[PBE] C40 NbGe2: density = 8.040 g/cm³, mean distance to the nearest neighbour = 2.686 Å, lattice constant a = 5.000 Å, lattice constant c = 6.817 Å, mean distance from Nb to its 10 nearest neighbours = 2.811 Å [observed: density = 8.2 g/cm³ (CrSi2 type, x-ray density), a = 4.965, c = 6.783 Å (X-ray diffraction)]
[PBEsol] YScAlInN4 [No. 25]: density = 5.821 g/cm³, mean distance to the nearest neighbour = 2.202 Å, lattice constant a = 3.234 Å, lattice constant b = 4.594 Å, lattice constant c = 6.369 Å, mean distance from In to its 6 nearest neighbours = 2.269 Å
[LDA] ordered Mo0.5W0.5FeGa2Ge2 [No. 121]: density = 8.737 g/cm³, mean distance to the nearest neighbour = 2.496 Å, lattice constant a = 5.617 Å, lattice constant c = 11.58 Å, mean distance from Mo to its 12 nearest neighbours = 2.659 Å, mean distance from W to its 12 nearest neighbours = 2.665 Å
[PBEsol] ScGaAl2O6 [No. 1]: density = 4.121 g/cm³, mean distance to the nearest neighbour = 1.819 Å, mean distance from Sc to its 6 nearest neighbours = 2.094 Å
[PBEsol] ordered Mg0.75Zn0.25Se0.25S0.75 [No. 38]: density = 3.678 g/cm³, mean distance to the nearest neighbour = 2.561 Å, lattice constant a = 3.696 Å, lattice constant b = 7.388 Å, lattice constant c = 10.36 Å, mean distance from S to its 6 nearest neighbours = 2.594 Å
[PBE] ordered KTa0.5Nb0.5O3 [No. 44]: density = 5.618 g/cm³, mean distance to the nearest neighbour = 2.098 Å, lattice constant a = 5.742 Å, lattice constant b = 8.006 Å, lattice constant c = 5.761 Å, mean distance from Nb to its 6 nearest neighbours = 2.028 Å
[PBE] ordered GeTe0.5S0.5 [No. 123]: density = 5.277 g/cm³, mean distance to the nearest neighbour = 2.883 Å, mean distance from S to its 6 nearest neighbours = 2.884 Å, mean distance from Te to its 6 nearest neighbours = 2.884 Å
[PBEsol] In2Ga3AlSb6 [No. 8]: density = 5.411 g/cm³, mean distance to the nearest neighbour = 2.677 Å, lattice constant a = 16.43 Å, lattice constant b = 4.410 Å, lattice constant c = 10.54 Å, β of the conventional cell = 105.9 °
[PBE] Al3SbP2 [No. 9]: density = 3.109 g/cm³, mean distance to the nearest neighbour = 2.431 Å, lattice constant a = 7.018 Å, lattice constant b = 12.18 Å, lattice constant c = 7.003 Å, β of the conventional cell = 109.2 °
[r2SCAN] ScIn3N4 [Pm-3m]: density = 7.489 g/cm³, mean distance to the nearest neighbour = 2.311 Å, lattice constant a = 4.622 Å, mean distance from Sc to its 6 nearest neighbours = 2.311 Å, mean distance from In to its 6 nearest neighbours = 2.311 Å
[PBEsol] orthorhombic PdGe: density = 9.392 g/cm³, mean distance to the nearest neighbour = 2.484 Å, lattice constant a = 5.717 Å, lattice constant b = 3.570 Å, lattice constant c = 6.205 Å, mean distance from Ge to its 8 nearest neighbours = 2.657 Å [observed: a = 5.8, b = 3.5 Å (powder, X-ray diffraction, on the paper's own axes)]
[PBEsol] SnPbGeSiO8 [No. 3]: density = 7.278 g/cm³, mean distance to the nearest neighbour = 1.884 Å, lattice constant a = 4.495 Å, lattice constant b = 5.599 Å, lattice constant c = 5.029 Å, β of the conventional cell = 91.51 °
[PBE] ordered Al0.75Ga0.25Sb [No. 215]: density = 4.384 g/cm³, mean distance to the nearest neighbour = 2.697 Å, lattice constant a = 6.228 Å, mean distance from Ga to its 4 nearest neighbours = 2.697 Å, mean distance from Al to its 4 nearest neighbours = 2.697 Å
[PBE] Zr3TeS2 [No. 155]: density = 6.385 g/cm³, mean distance to the nearest neighbour = 2.702 Å, lattice constant a = 6.220 Å, lattice constant c = 10.84 Å, mean distance from Te to its 6 nearest neighbours = 2.799 Å, mean distance from S to its 6 nearest neighbours = 2.729 Å
[PBEsol] Sc2AlN3 [No. 11]: density = 4.297 g/cm³, mean distance to the nearest neighbour = 2.134 Å, lattice constant a = 5.320 Å, lattice constant b = 3.071 Å, lattice constant c = 7.518 Å, β of the conventional cell = 90.58 °
[PBE] ordered In0.5Al1.5O3 [No. 8]: density = 4.450 g/cm³, mean distance to the nearest neighbour = 1.835 Å, lattice constant a = 12.41 Å, lattice constant b = 3.070 Å, lattice constant c = 5.862 Å, β of the conventional cell = 102.8 °
[PBEsol] Al3Ga3AsP5 [No. 8]: density = 3.477 g/cm³, mean distance to the nearest neighbour = 2.368 Å, lattice constant a = 16.90 Å, lattice constant b = 3.886 Å, lattice constant c = 7.770 Å, β of the conventional cell = 103.3 °
[PBE+D3(BJ)] BiSb3Se2TeS3 [No. 8]: density = 6.050 g/cm³, mean distance to the nearest neighbour = 2.768 Å, lattice constant a = 19.00 Å, lattice constant b = 4.015 Å, lattice constant c = 6.940 Å, β of the conventional cell = 97.48 °
[PBE] MgMn6AlGa2As3 [No. 187]: density = 6.581 g/cm³, mean distance to the nearest neighbour = 2.565 Å, lattice constant a = 5.112 Å, lattice constant c = 8.308 Å, mean distance from Ga to its 6 nearest neighbours = 2.562 Å, mean distance from Al to its 6 nearest neighbours = 2.535 Å
[PBEsol] ordered Sn0.5Ge0.5O2 [No. 5]: density = 3.796 g/cm³, mean distance to the nearest neighbour = 1.835 Å, lattice constant a = 9.143 Å, lattice constant b = 5.312 Å, lattice constant c = 9.201 Å, β of the conventional cell = 91.42 °
[PBE] ordered Sn0.125Ge0.25Si0.625 [No. 6]: density = 3.673 g/cm³, mean distance to the nearest neighbour = 2.408 Å, lattice constant a = 5.669 Å, lattice constant b = 4.015 Å, lattice constant c = 8.032 Å, β of the conventional cell = 90.11 °
[r2SCAN] ordered Al0.5In0.5P0.25As0.5Sb0.25 [No. 65]: density = 5.656 g/cm³, mean distance to the nearest neighbour = 2.714 Å, lattice constant a = 7.981 Å, lattice constant b = 11.08 Å, lattice constant c = 3.892 Å, mean distance from In to its 6 nearest neighbours = 2.785 Å
[PBE] LiCd [P4/mmm]: density = 5.378 g/cm³, mean distance to the nearest neighbour = 2.884 Å, mean distance from Li to its 12 nearest neighbours = 3.013 Å, mean distance from Cd to its 12 nearest neighbours = 3.013 Å
[PBE] ordered Zn0.5Cd0.5O [No. 123]: density = 7.232 g/cm³, mean distance to the nearest neighbour = 2.287 Å, mean distance from Cd to its 6 nearest neighbours = 2.292 Å, mean distance from Zn to its 6 nearest neighbours = 2.292 Å